First-principles data

OsSnTe in Pmn21 / mBJ / calculated minimum direct band gap 0.964 eV
high quartz (SiO2), at 5 gigapascals / HSE06 / calculated minimum direct band gap 7.559 eV [measured: SiO2 (P42/mnm) at ambient pressure: optical gap = 8.75 eV (single crystal, 290 K, optical absorption threshold)]
α-PbO / HSE06@PBE / calculated minimum direct band gap 3.293 eV [measured: smallest direct gap = 2.84 eV (300 K, optical absorption)]
cubic SrTiO3 / GW (G₀W₀@PBE) / calculated minimum direct band gap 3.748 eV [measured: smallest direct gap = 3.77 eV (cubic perovskite, single crystal, 300 K, spectroscopic ellipsometry)]
rock-salt RbF in Fm-3m, -3% biaxial strain in the (110) plane / PBE / calculated minimum direct band gap 5.671 eV [measured: unstrained RbF (NaCl structure, Fm-3m): band gap = 10.3 eV]
Ge13Si3 in Cm, ε_[010] = -1.5%, uniaxial / HSE06@PBE / calculated minimum direct band gap 0.731 eV
CuAsBr4 in C2/m / HSE06+D3(BJ) / calculated minimum direct band gap 1.486 eV
LaBiAl2O6 in R32 / AM05 / calculated minimum direct band gap 2.689 eV
B4 MgS, hexagonal wurtzite as starting point / HSE06 / calculated minimum direct band gap 4.545 eV
Al2PAs in P-4m2 / LDA / calculated minimum direct band gap 1.385 eV
hexagonal CsMgCl3 in P63/mmc, -2.4% biaxial strain in the (0001) plane / PBE / calculated minimum direct band gap 5.236 eV [measured: unstrained CsMgCl3 (P63/mmc): band gap = 8.5 eV]
PbSrSn2O6 in P-6m2, at 1.5 gigapascals / HSE06@PBE / calculated minimum direct band gap 4.149 eV
PbZrO2Se in P4/mmm, at 2.5 gigapascals / PBEsol / calculated minimum direct band gap 0.968 eV
Li2O in Fm-3m, +1.6% biaxial strain in the (111) plane / PBE / calculated minimum direct band gap 5.008 eV
NaAgSe in P4/nmm, -1.5% (001) biaxial strain / PBE+D3(BJ) (remark: doubtful: the gap is so narrow that the bands may be crossed or inverted) / calculated minimum direct band gap 0.122 eV
Li6SbBi in R-3m, +1% biaxial strain in the (0001) plane / HSE06@PBE / calculated minimum direct band gap 1.656 eV
Ca2AsCl in P3m1, (0001)-plane biaxial strain: +3%, cell clamped out of plane / LDA / calculated minimum direct band gap 1.636 eV
ZnSiN2 in R3m, +0.5% biaxial strain in the (0001) plane / GW (G₀W₀@PBE) / calculated minimum direct band gap 1.718 eV
Sr3HfTi2O9 in P4/mmm, -0.8% (110) biaxial strain / r2SCAN / calculated minimum direct band gap 2.566 eV
rock-salt TlBr in Fm-3m, +2.4% uniaxial strain along [001] / GW (G₀W₀@LDA) / calculated minimum direct band gap 3.212 eV [measured: unstrained TlBr (Pm-3m): smallest direct gap = 3.02 eV]
Na2Cd3S4 in P-43m / HSE06@PBE / calculated minimum direct band gap 2.348 eV
Al2AsSb in P-4m2, in the Ga2AsSb lattice / PBE / calculated minimum direct band gap 1.098 eV
Ca2H2ClBr in P4mm, -1% (001) biaxial strain / GW (G₀W₀@PBE) / calculated minimum direct band gap 6.268 eV
BiNbC2 in P63mc / r2SCAN+D3(BJ) / calculated minimum direct band gap 1.393 eV
K2NiF4-type Ca2GeO4 in I4/mmm, at 5 GPa / PBE / calculated minimum direct band gap 3.927 eV
Ge3Sn in P3m1 / PBEsol0 (remark: doubtful: the step to a band edge, which was taken from another method's bands, may not hold here) / calculated minimum direct band gap 0.474 eV
Zr4N4SO in Cm, on the lattice of Ti4N4SO / LDA (remark: doubtful: a control may not isolate what it is meant to, or may not be quite as described) / calculated minimum direct band gap 2.442 eV
4H diamond (C) in P63/mmc / non-SCC DFTB (tight binding) / calculated minimum direct band gap 7.630 eV [measured: C (diamond, Fd-3m): smallest direct gap = 7.4 eV (298 K)]
YGa2AlN4 in P-42m / PBE / calculated minimum direct band gap 2.324 eV
AgLi3H8N4 in I-4, -3% (001) biaxial strain / PBEsol / calculated minimum direct band gap 2.149 eV
GaS, free-standing 2D crystal / PBEsol+D3(BJ) / calculated minimum direct band gap 2.868 eV
Si7Ge in P-43m / GW (G₀W₀@PBE) / calculated minimum direct band gap 0.904 eV